## In4PAs2Sb (space group P3m1), P3m1 order with 30% unlike pairs
DFT (PBEsol) results
energy relative to the P3m1 order with 20% unlike pairs: 0.085 meV/atom

## BAl5N5P (space group P3m1, trigonal)
DFT (LDA) results
formation energy: -1.47 eV per atom

## Cd2PCl (space group R3m, rhombohedral), (0001)-plane biaxial strain: +0.8%
DFT (PBEsol) results
lattice constant a: 4.324 Å
lattice constant c: 20.39 Å
density: 4.395 g/cm³
mean distance to the nearest neighbour: 2.531 Å
shortest distance from Cl to its first shell of neighbours: 2.749 Å
longest distance from Cl to its first shell of neighbours: 3.023 Å

## ordered Hf0.25Ti0.75Si (space group Pm, monoclinic), (001)-plane biaxial strain: +0.75%
DFT (PBE) results
lattice constant a: 5.117 Å
lattice constant b: 3.708 Å
lattice constant c: 6.599 Å
density: 5.761 g/cm³
mean distance to the nearest neighbour: 2.523 Å
shortest distance from Ti to its first shell of neighbours: 2.576 Å

## Ti4HfCN4 (space group R3m)
DFT (PBEsol) results
density of states within about 0.2 eV of the Fermi level: 0.366 states/eV per atom

## SnPd4Te5Se5 (space group P3m1, trigonal), uniaxially strained by -2.25% along [1-100]
rev-vdW-DF2 results
volume: 23.2 Å³ per atom

## CaPd2P2 (space group I4/mmm, tetragonal), (001)-plane biaxial strain: +3%
DFT (PBEsol) results
lattice constant a: 4.239 Å
lattice constant c: 9.354 Å
density: 6.221 g/cm³
mean distance to the nearest neighbour: 2.489 Å
shortest distance from P to its first shell of neighbours: 2.188 Å
longest distance from P to its first shell of neighbours: 2.458 Å
experiment: unstrained CaPd2P2 (ThCr2Si2 type, I4/mmm): a = 4.147 Å (X-ray powder diffraction)

## GaAl2P3 (space group P3m1)
DFT (PBEsol) results
lowest optical phonon at the zone centre (negative if imaginary): 83.00 cm⁻¹
mean electronic relative permittivity: 9.071
long-wavelength refractive index (mean over directions): 3.012
birefringence (extraordinary less ordinary index): -0.017

## ordered Cd0.5Zn0.5Te (space group P3m1, trigonal), (0001)-plane biaxial strain: -1.6%
DFT (PBE) results
volume: 32.1 Å³ per atom

## GaB3As2Sb2 (space group P3m1, trigonal)
DFT (PBEsol) results
density of states within about 0.2 eV of the Fermi level: 0.057 states/eV per atom

## ordered Sn0.5Si0.5O2 (space group Cmmm, orthorhombic), at 6 GPa
MACE-MPA-0 (machine-learned potential) results
volume: 10.0 Å³ per atom

## Sn3SeTe2 (space group I4/mmm, tetragonal), +3.6% shear deformation between [001] and [100]
DFT (PBEsol) results
energy relative to the unstrained cell: 1.878 meV/atom
shear stress: 0.514 GPa

## WHfO4 (space group Cmmm, orthorhombic)
DFT (PBE) results
formation energy: -2.51 eV per atom

## Hf3NbO8 (space group Pm-3m), -1.5% biaxial strain in the (001) plane
DFT (r2SCAN) results
energy relative to the unstrained cell: 10.07 meV/atom
mean in-plane stress, positive in tension: -10.08 GPa

## Ni3In3Sb2 (space group Pmm2, orthorhombic), fixed Ag3In3Sb2 cell
TPSS results
density of states within about 0.2 eV of the Fermi level: 0.800 states/eV per atom

## Cd2VPO7 (space group P2_1, monoclinic)
PBE+U results
formation energy: -2.23 eV per atom

## Au2AgIn (space group Amm2, orthorhombic)
DFT (PBEsol) results
formation energy: -0.14 eV per atom

## cubic perovskite GeTiO3
HSEsol results
computed smallest direct gap: 3.116 eV

## TlMnO3 (space group R3c, rhombohedral)
DFT (PBE) results
net magnetic moment: 0.70 μB per atom

## LiMg6GaO8 (space group P4/mmm, tetragonal), uniaxially strained by +2% along [110]
DFT (PBE) results
remark: doubtful
static dielectric constant: 19.6

## SiGe2N4 (space group P2_1/m, monoclinic)
PBE+D3 results
hole mass (harmonic mean over directions): 1.323 m_e

## rutile NiF2
WC results
remark: not the ground state
largest spin moment on one atom: 1.705 μB
experiment: ordered moment = 2 μB (tetragonal, for Ni, 23 K)

## CuZnPb2O6 (space group R3, rhombohedral)
DFT (PBE) results
volume: 12.7 Å³ per atom

## MgO2 (space group Pa-3, cubic), (110)-plane biaxial strain: -0.5%
PET-MAD-S 1.6 (machine-learned potential) results
volume: 9.4 Å³ per atom

## Sn2SeH2 (space group C2/m, monoclinic)
rev-vdW-DF2 results
bulk modulus: 16 GPa

## CuIn2Sn2 (space group C2/c), -1% biaxial strain in the (100) plane
DFT (PBEsol) results
volume: 22.6 Å³ per atom

## ordered KCl0.5Br0.5 (space group R-3m, rhombohedral), +1% biaxial strain in (0001), no Poisson relaxation
DFT (PBEsol) results
remark: without LO-TO splitting
highest zone-center phonon frequency: 144 cm⁻¹

## CuPbVF7 (space group C2, monoclinic)
DFT (r2SCAN) results
largest spin moment on one atom: 1.830 μB

## pyrite-type SiO2
DFT (PBEsol) results
volume: 7.4 Å³ per atom
experiment: SiO2 (P3121): volume = 12.56 Å³/atom (diffraction)

## ScGe2TaO6 (space group Fm-3m), at 12 GPa
PW91 results
computed smallest direct gap: 1.802 eV

## HfMo3N4 (space group P-3m1, trigonal), +4.5% shear deformation between [1-100] and [0001]
DFT (PBEsol) results
mean distance to the nearest neighbour: 2.141 Å
shortest distance from N to its first shell of neighbours: 2.121 Å
longest distance from N to its first shell of neighbours: 2.271 Å

## ordered Zr0.5Ti0.5Si (space group Pmn2_1, orthorhombic), (001)-plane biaxial strain: -0.5%
DFT (PBE) results
density of states within about 0.2 eV of the Fermi level: 0.300 states/eV per atom
energy relative to the unstrained cell: 0.879 meV/atom
mean in-plane stress, positive in tension: -1.571 GPa